Simulation summary

compound; space group; measured; method; remark; result
GaAlS₂; C2/m; -; DFT-r2SCAN; -; atomic volume 24.2 Å^3/atom
BaYCuTe₃; Cmcm; -; DFT-r2SCAN; -; CBM effective mass 0.52 m_0
Hf₂TiCS₂; R-3m; -; DFT-r2SCAN; -; atomic volume 14.9 Å^3/atom
AlGeSe; R-3m; -; a calculation of effective masses (r2SCAN on HSE06+D3's structure, without spin-orbit coupling); or more; highest hole effective mass in any crystal direction 50 m_0
SCl; Aea2; -; r2SCAN+rVV10; -; formation energy from the elements -0.26 eV atom⁻¹
NaBeF₃; R3; -; r2SCAN+rVV10; -; "lowest optical phonon frequency ω_opt(Γ) -49 cm-1; wavenumber of the highest vibrational mode at the Brillouin zone center with TO–LO splitting 1100 cm-1"
AgAsS2; Cmc21; -; r2SCAN+rVV10; -; "lowest optical phonon frequency ω_opt(Γ) 31 cm-1; wavenumber of the highest vibrational mode at the Brillouin zone center with TO–LO splitting 372 cm-1"
AcSn₄; Cmmm; -; DFT-r2SCAN; -; atomic volume 29.4 Å^3/atom
LuNiCu₄; F-43m; -; r2SCAN, from the optical spectrum; -; Drude plasma energy ħω_p 4.59 eV
AlPO₄; C2/c; AlPO4 (P3121): volume 12.86 Å³/atom (diffraction); r2SCAN+rVV10; -; atomic volume 12.3 Å^3/atom
Ba₂NiSi₃; P-62m; -; DFT-r2SCAN; -; "r2SCAN plasma frequency 2.71 eV; line resistivity at 8 nm linewidth and 300 K (square cross-section, r2SCAN) 24.0 uOhm cm; Ziman resistivity ρe-ph at T = 77 K (r²SCAN) 9.15 uOhm cm; phonon-limited temperature coefficient of resistivity α (300 K) 0.368 % per K; Drude momentum relaxation time at T = 300 K calculated with r²SCAN 12.5 fs; r2SCAN electrical resistivity anisotropy ratio (max/min) 11.43"
NiGa; P6/mmm; -; DFT-r2SCAN; -; "ρph(300 K) along the best-conducting direction (r2SCAN) 2.88 uOhm cm; r2SCAN electrical resistivity anisotropy ratio (max/min) 8.87; Ziman resistivity ρe-ph at T = 77 K (r²SCAN) 0.99 uOhm cm; temperature coefficient of the phonon-limited resistivity at 300 K in r2SCAN 0.37 % per K; Drude momentum relaxation time at T = 300 K calculated with r²SCAN 22.1 fs; r2SCAN plasma frequency 5.61 eV"